MnSn(BO3)2 (R-3): theory against experiment

Net moment. Calculations give 0 μB/atom with hybrid DFT (HSE06), 0 μB/atom with PBE+U, 0 μB/atom with DFT (r2SCAN), 0 μB/atom with DFT-PBE and 0 μB/atom with r²SCAN+U. In the lab it is 0.502 μB (saturation moment per atom, powder, in a saturating field, 1.8 K, saturation magnetization in fields up to 14 T).

Lattice constant a. Calculations give 4.835 Å with PBE+U and 4.776 Å with DFT (r2SCAN). In the lab it is 4.787 Å (tusionite, dolomite type), 4.781 Å (diffraction) and 4.768 Å (300 K, powder X-ray diffraction).